With PBE, we obtain for a neutral Al-site vacancy (next to 6 Al and 6 Nb) in hexagonal NbWAlC (P-6m2, No. 187) (simulation box of 32 atoms) an electronic density of states near the Fermi level (within about 0.4 eV) of 0.485 states/eV per atom. With PBEsol, we obtain for monoclinic TaNb$_{7}$C$_{2}$N$_{2}$ (Pm, No. 6) an E$_{f}$ of -0.77 eV/atom. Experimentally, K2PtCl6 (Fm-3m) has a formation enthalpy of -299.5 kcal/mol, or -1.443 eV/atom (298 K). With PBEsol, we obtain for antifluorite K2PtCl6 (Fm-3m) an E$_{f}$ of -1.28 eV/atom. With PBE, we obtain for a (11-20) slab of rhombohedral Au$_{2}$InSnSb$_{2}$ (R3m, No. 160) (4.8 Å thick) a work function of 4.24 eV. With r2SCAN, we obtain for monoclinic ScAlB$_{2}$N$_{4}$ (Pm, No. 6) a calculated VBM–CBM gap of 2.62 eV. With PBE+D3(BJ), we obtain for HfZrS3Te (P3m1) an electronic density of states near the Fermi level (within about 0.4 eV) of 0.212 states/eV per atom, an arithmetic mean of the Voigt and Reuss shear moduli of 23.85 GPa, an isotropic Young's modulus in the Voigt–Reuss–Hill (VRH) scheme of 58.36 GPa, an elastic tensor component C$_{11}$ of 105.8 GPa, an elastic tensor component C$_{12}$ of 20.95 GPa and an elastic tensor component C$_{13}$ of 11.20 GPa. With r2SCAN+D3(BJ)-ATM, we obtain for the (110) surface of antifluorite Rb2Se (Fm-3m) (17.2 Å film) an electron affinity χ of 1.47 eV. Experimentally, NaHg (Cmcm) has a formation enthalpy of -0.245 eV/atom (powder, 291 K, calorimetry). With SevenNet-0 (machine-learned potential), we obtain for NaHg (Cmcm) (remark: doubtful) an E$_{f}$ of -0.28 eV/atom. Calculations on an isolated sheet of monoclinic HfTiN$_{2}$Cl$_{2}$ (P2$_{1}$/m, No. 11) (1-layer-thick film) with PBE+D3(BJ) yield a mean distance to the closest neighbouring atom of 2.188 Å, a thickness excluding van der Waals radii of 5.700 Å, a lattice parameter along the a axis of 3.373 Å and a lattice parameter b of 8.015 Å. Calculations on the (100) surface of beta-MnO2 (P42/mnm) (4.5 Å film) with PW91 (remark: not the ground state) yield an ionization potential (IP) of 6.57 eV. With WC, we obtain for monoclinic Mg$_{2}$CdZnS$_{4}$ (Pm, No. 6) (remark: doubtful: it includes the strain energy of another functional's geometry) an E$_{f}$ of -1.06 eV/atom. With PET-MAD-S 1.6 (machine-learned potential), we obtain for a substitutional As impurity at the C site (site 2 of 2) in rhombohedral Si$_{2}$CGe (R3m, No. 160) (substitution level 1/8) a substitution energy E$_{sub}$ of -0.07 eV. With PBE+D3(BJ), we obtain for a neutral S interstitial in trigonal W$_{4}$S$_{7}$Se (P3m1, No. 156) (48-atom supercell, referenced to the pure elements) an E$_{f}$ of 1.78 eV. Calculations on a (110) slab of cubic MnPtSb (F-43m, No. 216) (6.6 Å thick) with BLYP yield a work function of 4.24 eV. Calculations on trigonal Ti$_{3}$CN$_{2}$ (P-3m1, No. 164) with PBE yield an electronic density of states near the Fermi level (within about 0.4 eV) of 0.372 states/eV per atom. Calculations on PdIn2 (I4/mmm) with PBEsol yield an electronic density of states near the Fermi level (within about 0.2 eV) of 0.235 states/eV per atom and an average Fermi velocity of 11.39 10⁵ m/s. With PBEsol, we obtain for a (001) film of BaSi (about 10 Å thick, with La for the outermost Ba) a calculated VBM–CBM gap of 0.00 eV. Calculations on a (010) slab of orthorhombic Ta$_{2}$W$_{3}$ (Fmmm, No. 69) (4.6 Å thick) with PBE (remark: doubtful: it includes the strain energy of another functional's geometry) yield a γ$_{surf}$ of 2.86 J m⁻². Calculations on CuAu-ordered Ga$_{2}$PAs (P-4m2, No. 115) with SevenNet-0 (machine-learned potential) yield an elastic tensor component C$_{44}$ of 35.02 GPa, a ν$_{VRH}$ of 0.309, a longitudinal sound velocity v$_{l}$ (polycrystalline) of 4.839 km s⁻¹, a v$_{t}$ (polycrystal) of 2.542 km s⁻¹ and an elastic-constant Debye temperature T$_{D}$ of 301.4 K. With PBE0@PBE, we obtain for an isolated sheet of Mo$_{3}$WS$_{4}$Te$_{4}$ (remark: doubtful) an electron affinity χ of 4.17 eV. Experiment gives YAu (Pm-3m) a volume of 22.54 Å³/atom (diffraction). With PBE, we obtain for B2 YAu (Pm-3m, No. 221) a volume per atom of 23.4 Å3/atom. With PBE, we obtain for Al substituting for Si (site 3 of 6) in SiGe (Pm) (1 in 12) (remark: doubtful) a substitution energy E$_{sub}$ of 0.65 eV. With r2SCAN, we obtain for a (001) slab of tetragonal caesium superoxide (10.7 Å thick) an electronic density of states near the Fermi level (within about 0.2 eV) of 2.260 states/eV per atom. Calculations on a slab model of the (110) surface of SiO$_{2}$ (silicon(IV) oxide) (thickness ~11 Å, Se replacing the outermost O atoms) with HSE06 yield an ionization potential (IP) of 7.21 eV.